Simulation summary

We ran HSEsol on the Zn2HgTe3(010) surface (#9) (thickness t = 13.2 Å) and found that its electron affinity is 3.80 eV.
We ran SOGGA on the AuPt2Sr6(11-20) surface (#162) (thickness t = 3.7 Å) and found that its calculated band gap is 0.00 eV.
We ran SOGGA on tellurium-site arsenic (3-fold site) in HfCu2Rb2Te4 (#12) (with 12.5% arsenic) (remark: doubtful) and found that its density of states within about 0.4 eV of the Fermi level is 0.232 states/eV per atom.
When Heusler FeCo2Si is calculated with LDA, the density of states within about 0.4 eV of the Fermi level is 1.251 states/eV per atom, the spin polarisation near the Fermi level is -66.14 % and the largest spin moment on one atom is 2.553 μB. Measurements on it find an ordered moment of 2.6 μB (L2_1 full Heusler, for Fe, 300 K, XMCD at L2).